Calculated properties

According to DFT (r2SCAN), an oxygen substitutional on nitrogen (site 2 of 2) in monoclinic C2Hf5N3 [C2/m] (1 out of 9) has a density of electronic states g(E) within roughly 0.4 eV on either side of the Fermi level of 0.226 states/eV per atom. According to DFT (LDA), orthorhombic CoGeNiSi(110) surface [Pmm2] (6.7 Å thick film) has a density of electronic states g(E) within roughly 0.2 eV on either side of the Fermi level of 0.677 states/eV per atom. According to WC, a (100) slab of tetragonal calcium cobalt arsenide (CaCo2As2) [I4/mmm] (8.0 Å thick film) has a density of electronic states g(E) within roughly 0.2 eV on either side of the Fermi level of 0.678 states/eV per atom and a highest spin moment of any atom of 0.002 Bohr magnetons. In the lab, Al2O5Si (Pnma) shows a band gap of 9.1 eV (single crystal, XPS valence edge plus core-level electron energy loss onset). According to hybrid DFT (HSE06), orthorhombic Al2O5Si [Cmcm] has a calculated widest band gap in the vicinity of the Fermi level of 7.556 eV and a calculated gap between the highest occupied and lowest unoccupied levels of 7.556 eV. According to DFT (LDA), hexagonal ordered Mg0.5Zn0.5Se(10-10) surface [P6_3mc] (7.2 Å thick film) (remark: doubtful: it includes the strain energy of another functional's geometry) has an E_surf of 0.49 J/m². According to WC, monoclinic ordered K3AuSi1.5Ge2.5 [Pm] (remark: doubtful: it includes the strain energy of another functional's geometry) has a ΔHf of -0.22 eV atom⁻¹. According to DFT-PBEsol, orthorhombic AsLaTe(010) surface [Pnma] (8.3 Å thick film) has an EA of 3.54 eV. According to DFT-PBEsol, phenacite-type germanium(IV) nitride(0001) surface (6.2 Å thick film) has an EA of 5.17 eV. According to DFT-PBE, monoclinic AsO16Sb3Ta4 [P2] (remark: doubtful) has a hole effective mass (harmonic mean over directions) of 2.862 m_e. At the MS2 level, a carbon substitutional on nitrogen (site 2 of 3) in monoclinic ordered Hf0.2Zr0.8N [C2/m] (1 out of 15) shows a density of electronic states g(E) within roughly 0.4 eV on either side of the Fermi level of 0.301 states/eV per atom. According to DFT-PBEsol, a neutral Al vacancy in chalcopyrite CuAlSe2 [I-42d] (32-atom cell) has an average outward movement of the atoms coordinating the defect site of -0.146 Å and a largest host-atom relaxation distance of 0.180 Å. According to DFT-PBE, the (100) surface of NbWMo [Fmm2] (4.8 Å film) has a calculated band-gap energy of 0.00 eV.